Simulation summary

According to PET-OMat-S (machine-learned potential), ScLuAl2O6 (space group P-3m1) (at 5 GPa) has a volume of 10.7 Å³ per atom.

According to rVV10, h-BN (space group P63/mmc, No. 194) (biaxially strained by +2% in the (0001) plane) has a volume of 9.6 Å³ per atom. Experiment gives unstrained BN (P63/mmc) a volume of 9.04 Å³/atom (diffraction).

According to MACE-MPA-0+D3(BJ) (machine-learned potential), GeO6Ti2 (space group C222, No. 21) has a volume of 18.9 Å³ per atom.

According to MACE-MPA-0 (machine-learned potential), cubic O3Sc2 has a volume of 12.2 Å³ per atom. As measured, O3Sc2 (Ia-3) has a volume of 11.89 Å³/atom (296 K, diffraction).

According to MACE-MPA-0 (machine-learned potential), C3HfVW (space group P-3m1, No. 164) (pressure: 10 GPa) has a volume of 10.3 Å³ per atom.

At the PET-OMAD-S (machine-learned potential) level, NaMgAs (space group P4/nmm) (-2.25% biaxial strain in the (001) plane) shows a volume of 22.1 Å³ per atom. In the lab, unstrained NaMgAs (P4/nmm) shows a volume of 23.18 Å³/atom (diffraction).

At the DFT (LDA) level, HfSeTe (space group P-6m2, No. 187) (biaxially strained by -1.5% in the (0001) plane) shows a volume of 25.1 Å³ per atom.

According to MACE-MPA-0 (machine-learned potential), O6Sn2TiZr (space group Pmm2, No. 25) (remark: doubtful: it relaxed to a cell whose proportions differ from the given one's by over 8%) has a volume of 15.0 Å³ per atom.

According to MACE-MPA-0 (machine-learned potential), Ga3InN4 (space group Pmmm, No. 47) has a volume of 10.6 Å³ per atom.

At the DFT-PBEsol level, Nb2O10TaV (space group Pm, No. 6) shows a volume of 13.4 Å³ per atom.

At the DFT-PBE level, C2SiW (space group R3m, No. 160) shows a volume of 11.8 Å³ per atom.

At the DFT-PBEsol level, NiAgAl2 (space group R3m) shows a volume of 14.5 Å³ per atom.

At the MEAM (force field) level, Fe4Mn3Ni (space group C2/m, No. 12) shows a volume of 11.9 Å³ per atom.

According to DFT-PBEsol, Co7Mn (space group P4/mmm, No. 123) has a volume of 10.4 Å³ per atom.

At the DFT-PBEsol level, CdZnS2 (space group P3m1) (at 6 GPa) shows a volume of 20.3 Å³ per atom.

According to DFT-r2SCAN, CsCl-type CsI (space group Pm-3m) has a volume of 49.1 Å³ per atom. When it is measured, the volume is 47.62 Å³/atom (diffraction).